crystal & symmetry & case & functional & result & experiment \\
\hline
TiRhCo$_2$ & I4/mmm, No. 139 & pressure: 4.5 GPa & HISS & electronic density of states near the Fermi level (within about 0.2 eV) 0.680 states/eV per atom; Fermi velocity averaged over the Fermi surface 3.507 10⁵ m/s & - \\
InAl$_3$N$_3$Sb & Pm, No. 6 & constrained to the InAl$_3$N$_3$As lattice & r2SCAN+SOC & electronic density of states near the Fermi level (within about 0.2 eV) 0.121 states/eV per atom & - \\
Ag2Te2S & C2/m & - & PBEsol & electronic density of states near the Fermi level (within about 0.2 eV) 0.446 states/eV per atom; Voigt–Reuss–Hill shear modulus 8.49 GPa; Young's modulus (Voigt–Reuss–Hill average) 24.25 GPa; Poisson's ratio (Voigt–Reuss–Hill average) 0.428; longitudinal acoustic velocity (polycrystalline average) 3.243 km s⁻¹; polycrystalline transverse sound velocity 1.152 km s⁻¹ & - \\
Sc$_3$ZrCu$_2$ & P4/mmm, No. 123 & +2.4% (001) biaxial strain & r²SCAN & electronic density of states near the Fermi level (within about 0.2 eV) 0.852 states/eV per atom; average in-plane stress (σ$_{xx}$ + σ$_{yy}$)/2 (tensile > 0) 3.266 GPa & - \\
AgTlSe$_2$ & R$\bar{3}$m, No. 166 & -1.2% (11$\bar{2}$0) biaxial strain & PBEsol & electronic density of states near the Fermi level (within about 0.2 eV) 0.621 states/eV per atom; Fermi velocity averaged over the Fermi surface 5.637 10⁵ m/s; strain energy E$_s$ 1.916 meV/atom; average in-plane stress (σ$_{xx}$ + σ$_{yy}$)/2 (tensile > 0) -1.179 GPa & - \\
gupeiite (Fe$_3$Si) & - & under uniaxial strain of -1.6% in the [001] direction & LDA+SOC & electronic density of states near the Fermi level (within about 0.2 eV) 0.989 states/eV per atom; maximum site-projected spin moment 2.422 μ_B; largest absolute orbital contribution to an atom's magnetic moment 0.051 μ_B & unstrained Fe3Si (DO3 ordered, Fm-3m): ordered moment = 1.35 μB (for Fe, polarized neutron diffraction) \\
VIrPd & P6$_3$/mmc, No. 194 & constrained to the VIrCo lattice & r²SCAN & electronic density of states near the Fermi level (within about 0.2 eV) 0.882 states/eV per atom & - \\
TiMo3C2N2 & I4/mmm & - & HSE12s & electronic density of states near the Fermi level (within about 0.2 eV) 0.477 states/eV per atom & - \\